At the HSE06@PBE level, a sheet of bismuth sulfide shows a calculated band gap of 1.70 eV.

According to WC, CuScO2 [P63/mmc] (on the lattice of CuGaO2) has a calculated band gap of 1.96 eV. Experiment gives unstrained CuScO2 (phase not stated) an optical gap of 3.3 eV.

At the B3LYP+D3(BJ)-ATM level, GaAlN₂ [Pmn2₁] shows a calculated band gap of 4.29 eV.

At the GW (G0W0 from PBE) level, ZrSnSe4 [P-3m1] shows a calculated band gap of 0.91 eV.

According to HSE06@PBE, a sheet of Sb3InSe2Te4 has a calculated band gap of 0.88 eV.

According to r2SCAN meta-GGA, VWSi₄ [Cmmm] (+0.5% [100] uniaxial strain) has a calculated band gap of 0.00 eV.

According to PBE0@PBE, GeSiO₄ [F4̄3m] has a calculated band gap of 6.81 eV.

At the PBE0 level, Cs₂Cu₂Br₅I [Fmm2] shows a calculated band gap of 1.09 eV.

According to GGA-PBE, Au2PbSnO4 [P-3m1] (at 5 GPa) has a calculated band gap of 0.00 eV.

According to SCAN, ZrTi6N7 [C2/m] (+1.6% biaxial strain in the (001) plane) has a calculated band gap of 0.00 eV.

At the HSE06 hybrid DFT level, Al₂TeSe [R3m] shows a calculated band gap of 1.60 eV.

According to GGA-PBE, NiAgCu₄Al₂ [R3m] (+1.6% axial strain along [112̄0] at fixed cross-section) has a calculated band gap of 0.00 eV.

According to r²SCAN+rVV10, HfMoSi [F4̄3m] has a calculated band gap of 0.00 eV.

According to GGA-PBE, InGaNAs [P3m1] (+2.4% [11̄00] uniaxial strain) has a calculated band gap of 0.00 eV.

According to DFT-LDA, Sr₂HfSnO₆ [I4/m] has a calculated band gap of 4.40 eV.

According to HSE06@PBE, perite (PbBiO₂Cl) (ε_biax = -3% in the (100) plane, all other strains zero) has a calculated band gap of 2.81 eV. In the lab, PbBiO2Cl (Cmcm) shows an optical gap of 2.45 eV (at an unstated temperature, by diffuse reflectance, on a powder).